Computed values

tetragonal Cu9Hg2Ge [P4/mmm]
functional: HISS
volume: 13.7 Å³ per atom

D0a NbPt3, +0.5% (100) biaxial strain
functional: DFT-PBEsol
volume: 15.4 Å³ per atom
observed: unstrained NbPt3 (P21/m): volume 15.35 Å³/atom (diffraction)

Ga4Al3In3P4Sb6 [Cm], at 1.5 GPa
functional: DFT-HSE06
volume: 26.3 Å³ per atom

MoTlF6 [R-3]
functional: MS-B86bl
volume: 26.1 Å³ per atom

tetragonal La2TaPt4Si3 [P-4m2]
functional: DFT-HSE06
volume: 18.8 Å³ per atom

monoclinic HfZrSiGe [P2_1/m]
functional: DFT-PBEsol
volume: 17.5 Å³ per atom

tetragonal TiRh, -2% (001) biaxial strain
functional: r2SCAN-L
volume: 14.6 Å³ per atom
observed: unstrained TiRh (P4/mmm): volume 14.60 Å³/atom (diffraction)

trigonal La3LuSc2O9 [P3m1], -3% (0001) biaxial strain
functional: DFT-r2SCAN
volume: 13.7 Å³ per atom

rhombohedral Sn5SSe3Te [R3m]
functional: DFT-r2SCAN
volume: 28.2 Å³ per atom

trigonal Cs3BiAs6Se12 [P-3]
functional: PET-OMat-S (machine-learned potential)
volume: 35.2 Å³ per atom

trigonal HgSnSeTe [P3m1]
functional: r2SCAN+rVV10
volume: 32.5 Å³ per atom

orthorhombic Sc4AsSe3 [Cmmm], uniaxial strain ε = -1.5% along [010]
functional: SevenNet-l3i5 (machine-learned potential)
volume: 20.4 Å³ per atom

monoclinic Hg2Ge2PAs3 [C2], -0.5% (001) biaxial strain
functional: DFT-r2SCAN
volume: 24.5 Å³ per atom

orthorhombic PbSnHgSe3 [Imm2]
functional: DFT-PBEsol
volume: 25.8 Å³ per atom

CdHg3Zn3Se7 [R3m]
functional: DFT-PBEsol
volume: 26.0 Å³ per atom

orthorhombic MoRu5 [Cmmm], -2% (001) biaxial strain
functional: DFT-PBEsol
volume: 13.4 Å³ per atom

monoclinic Pd5As [C2/m]
functional: DFT-PBEsol
volume: 14.7 Å³ per atom
observed: Pd5As (C2): volume 14.81 Å³/atom (diffraction)

monoclinic XeC2O4F2 [C2/m], at 0.5 gigapascals
functional: r2SCAN+D3(BJ)
volume: 16.4 Å³ per atom

tetragonal Co3Pd5 [P4/mmm], -1.5% (001) biaxial strain
functional: DFT (LDA)
volume: 12.6 Å³ per atom

cubic TiTcPdAl [F-43m]
functional: DFT-PBEsol
volume: 14.2 Å³ per atom

rhombohedral In6WO12 [R-3]
functional: DFT-HSE06
volume: 12.3 Å³ per atom
observed: volume 12.19 Å³/atom (diffraction)

trigonal NaSrSbCl6 [P312]
functional: BLYP
volume: 30.8 Å³ per atom

orthorhombic CH4N2O [Pnma], at 6 gigapascals
functional: r2SCAN+D3(BJ)
volume: 6.5 Å³ per atom

rhombohedral La4RhAu2In [R-3m], at 1.5 gigapascals
functional: DFT-r2SCAN
volume: 26.1 Å³ per atom

Li3AsO4 [P-43n], -1.5% biaxial strain in the (001) plane
functional: DFT-HSE06
volume: 10.0 Å³ per atom

rhombohedral RaPtCl6 [R-3m], -0.75% (0001) biaxial strain
functional: PET-MAD-S 1.6 (machine-learned potential)
volume: 27.0 Å³ per atom

cubic Ne [Im-3m], +2% (001) biaxial strain
functional: rVV10
remark: doubtful: two programs disagree under rVV10
volume: 16.9 Å³ per atom

tetragonal V5RuGe2 [P-4m2], uniaxial strain ε = -2.4% along [100]
functional: MACE-MPA-0 (machine-learned potential)
volume: 13.1 Å³ per atom

tetragonal ZrPdHg2 [P4/mmm]
functional: DFT (LDA)
volume: 18.7 Å³ per atom

IrIn2 [Fddd], -0.75% uniaxial strain along [100]
functional: DFT-r2SCAN
volume: 19.9 Å³ per atom

tetragonal ordered GaP0.875Sb0.125 [I-42m], -0.8% (001) biaxial strain
functional: DFT-PBEsol
volume: 20.8 Å³ per atom

tetragonal Re3FePdNi3 [P4mm]
functional: DFT-PBEsol
volume: 12.6 Å³ per atom